Simulation summary

CuAgCaSi2 [I-4m2, No. 119]; PET-MAD-S 1.6 (machine-learned potential); bulk modulus: 84 GPa
VZrTa3N5 [P3m1, No. 156]; MACE-MPA-0 (machine-learned potential); lowest optical phonon at the zone centre (negative if imaginary): 45.33 cm⁻¹
GaAg2BSe3S [P1, No. 1]; DFT (LDA); energy of formation: -0.3 eV per atom
GaCuSr2 [R3m, No. 160]; DFT-r2SCAN; energy of formation: -0.3 eV per atom
ZrTa3C4 [Pmmm, No. 47]; DFT-r2SCAN; volume: 12 Å³ per atom
GaAlTa6 [Pm-3, No. 200]; MACE-MPA-0 (machine-learned potential); energy of formation: -0.2 eV per atom
Ga2GeSe [I-42d, No. 122]; DFT-r2SCAN; lowest optical phonon at the zone centre (negative if imaginary): 69.69 cm⁻¹; mean lattice thermal conductivity at 300 K: 9.909 W/(m K); lattice thermal conductivity across the c axis at 300 K: 9.962 W/(m K); lattice thermal conductivity along the c axis at 300 K: 9.805 W/(m K); mean lattice thermal conductivity at 300 K with a single isotope of each element: 10.15 W/(m K)
AlGaIn4N6 [P3m1, No. 156]; optB88-vdW; energy of formation: -0.4 eV per atom
Al3Ni5 [Cmmm, No. 65]; DFT-r2SCAN; lattice constant a: 6.589 Å; lattice constant b: 7.391 Å; lattice constant c: 3.725 Å; density: 6.854 g/cm³; mean distance to the nearest neighbour: 2.430 Å; shortest distance from Ni to its first shell of neighbours: 2.376 Å [lab value: density = 6.7 g/cm³]
InAuPd [Imma, No. 74]; BLYP; density of states within about 0.2 eV of the Fermi level: 0.205 states/eV per atom
tetragonal SrSi2; DFT-HSE06 (remark: doubtful: it includes the strain energy of another functional's geometry); energy of formation: -0.3 eV per atom [lab value: formation enthalpy = -120.9 kJ/mol (298 K, Knudsen effusion mass spectrometry and weight loss)]
GaCuAuMg [F-43m, No. 216]; rVV10+SOC (remark: without LO-TO splitting); top optical phonon: 237 cm⁻¹